[HSE06] trigonal CaIrSn [#157]: DOS within ~0.4 eV of EF = 0.351 states/eV per atom
[PBEsol] Ru3Pt2Ni [Cm], (010) surface, 8.1 Å film: nearest-neighbor distance averaged over all atoms = 2.536 Å, vertical distance between the film's topmost and bottommost nuclei = 6.728 Å, shortest interatomic distance = 2.457 Å
[HSE06] orthorhombic K2AuBi [#63], Ge atom occupying a Bi lattice site, 1 out of 8: calculated width of the largest electronic gap close to EF = 0.660 eV, calculated occupied-unoccupied gap = 0.660 eV, net spin magnetic moment per cell = 1 Bohr magnetons, largest local magnetic moment (spin contribution) = 0.224 Bohr magnetons
[HSE06] Hf3Si2, thin (101)-oriented layer, around 8 angstroms thick, outermost hafnium swapped out for titanium: vacuum work function = 3.9 eV
[r2SCAN] hexagonal La2PdSi3 [#191], As atom occupying a Si lattice site, 1 out of 12: DOS within ~0.4 eV of EF = 0.389 states/eV per atom
[PBEsol] GaSe, As substituting for Se in a sheet, 1 in 18: electron affinity = 5.5 eV
[PBEsol+DMFT] Ti6Al2C, (111) film, about 14 Å thick (on the ordered crystal's own axes), with Cd for the outermost Al: maximum long-time d-shell magnetic moment in the paramagnetic phase = 0.343 Bohr magnetons, max. d-shell μ_inst = 1.679 Bohr magnetons, effective mass enhancement = 1.254
[HSE06] hexagonal BaHSI [#186], neutral H vacancy defect, pure-element reservoirs, 32-atom supercell: formation energy = 1.7 eV
[r2SCAN] tetragonal ordered FeCo2In0.5Ga0.5 [#123]: mass per unit volume = 9.007 g/cm³, nearest-neighbor distance averaged over all atoms = 2.492 Å, average distance from Ga to its 8 nearest neighbors = 2.468 Å, average distance from In to its 8 nearest neighbors = 2.566 Å
[PBEsol] tetragonal NbVRu2 [#123], (110) facet, t_film = 4.1 Å: vacuum work function = 4.5 eV
[PET-MAD-S 1.6 (machine-learned potential)] tetragonal Ti2NbZn [#139], (100) facet, t_film = 7.9 Å: surface energy σ = 2.0 J m-2
[r2SCAN] Cs2MoF6 [P-3m1], neutral H interstitial, 27-atom cell, from the pure elements: formation energy = 0.9 eV
[r2SCAN] monoclinic La6Pd3PtGe4 [#5]: volume per atom = 25 Å3/atom
[r2SCAN] monoclinic Ta5WC6 [#12]: unit cell dimension a = 10.42 Å, unit cell dimension b = 3.142 Å, cell parameter along the c axis = 8.896 Å
[HSE06] monoclinic ordered CdSe0.4Te0.6 [#8], P atom occupying a Se lattice site, 1 out of 6: calculated occupied-unoccupied gap = 0.000 eV
[PET-OMat-S (machine-learned potential)] monoclinic ordered BaVNiAs1.5P0.5 [#5]: vt (polycrystal) = 2.141 km/s, Debye temperature from elastic wave velocities = 258.3 K
[PET-OMat-S (machine-learned potential)] Ga5AlP2As4 [P3m1], neutral P interstitial, 36-atom cell, from the pure elements: formation energy = 2.6 eV
[r2SCAN] rhombohedral NbMo3 [#166]: DOS within ~0.2 eV of EF = 0.468 states/eV per atom, average vF = 7.657 10⁵ m/s
[TM] Ir3Pt [P4/mmm], neutral Ir vacancy (next to 12 Ir), 48-atom cell: DOS within ~0.4 eV of EF = 1.103 states/eV per atom
[N12] tetragonal ordered Cd0.25Hg0.75Se [#121]: calculated occupied-unoccupied gap = 0.000 eV
[r2SCAN] Ca3MgNb2N6 [P1]: bulk modulus B0 = 97 GPa
[r2SCAN] tetragonal Mg4NbRh5 [#123]: ΔEf = -0.5 eV/atom
[HSE06] monoclinic MgAuAg3 [#15], Cu atom occupying a Mg lattice site, 1 out of 6 (remark: doubtful: it includes the strain energy of another functional's geometry): ΔE_sub = 1.1 eV
[rev-vdW-DF2] tetragonal ZrNi4P2 [#136], Nb atom occupying a Zr lattice site, 1 out of 4 (remark: doubtful: the average over energy may be far from the value at the Fermi level itself, and can even change the other way): DOS within ~0.4 eV of EF = 0.711 states/eV per atom
[TM] orthorhombic Sc2ZrCoCu2Al3 [#38]: DOS within ~0.2 eV of EF = 0.944 states/eV per atom
[r2SCAN] Li2TeI6, neutral Li vacancy defect in a sheet, pure-element reservoirs, 63-atom supercell (remark: doubtful: it includes the strain energy of another functional's geometry): formation energy = 3.7 eV
[r2SCAN] CaLaCuTe3 [Cmcm], neutral Ca vacancy, 36-atom cell: average outward displacement of the defect's nearest neighbors = 0.026 Å, maximum host-atom displacement Δr_max = 0.088 Å
[PBEsol] Fe5CoPt4 [Pmmm], (110) surface, 6.5 Å film: vacuum work function = 5.1 eV
[HSE06+D3] AgGaP2Se6 [P-31c]: volume per atom = 24 Å3/atom; vs experiment: volume 23.44 Å³/atom (diffraction)
[HSE06] wolframite-type ScTaO4 [#13]: optical absorption threshold at 10 per micron = 6.097 eV, reflectivity R(λ = 589 nm) = 12.02 %, real part of the complex refractive index at 589 nm = 2.061, extinction coefficient κ (λ = 589 nm) = 0.000, real part of the complex refractive index at 193 nm = 3.092, extinction coefficient κ (λ = 193 nm) = 0.599
[AM05] tetragonal ordered Hg0.5Zn0.5Se0.5Te0.5 [#115], Ga atom occupying a Zn lattice site (next to 4 Se), 1 out of 8 (remark: doubtful: it includes the strain energy of another functional's geometry): ΔE_sub = 0.4 eV
[HSE06] IrPTe [P213]: unit cell dimension a = 6.027 Å, mass per unit volume = 10.64 g/cm³, nearest-neighbor distance averaged over all atoms = 2.437 Å, shortest interatomic distance = 2.410 Å